When ordered Mg0.25Zn0.75Te (P3m1) is calculated with PBEsol, the average volume per atom is 29 Å3/atom.

When RuIr3 (Pmmm) is calculated with BEEF-vdW, the average volume per atom is 14 Å3/atom.

When Ga2AlPAs2 (P3m1) is calculated with PBEsol, the average volume per atom is 22 Å3/atom.

When V4WRu (Cmmm) is calculated with r²SCAN, the average volume per atom is 14 Å3/atom.

We ran HSE03 on ordered HgS0.25Te0.75 (C2/m) and found that its average volume per atom is 27 Å3/atom.

We ran PET-MAD-S 1.6 (machine-learned potential) on SrP (P-6m2) and found that its average volume per atom is 29 Å3/atom. Experiment gives SrP (P-62m) a volume of 28.14 Å³/atom (diffraction).

When CaWO4 (P2/c) is calculated with PET-MAD-S 1.6 (machine-learned potential), the average volume per atom is 13 Å3/atom. In experiments on CaWO4 (I41/a), the volume is 13.02 Å³/atom (298 K, diffraction).

When MgAg2Al2 (C2/m) (at 1.5 GPa) is calculated with SCAN+rVV10, the average volume per atom is 17 Å3/atom.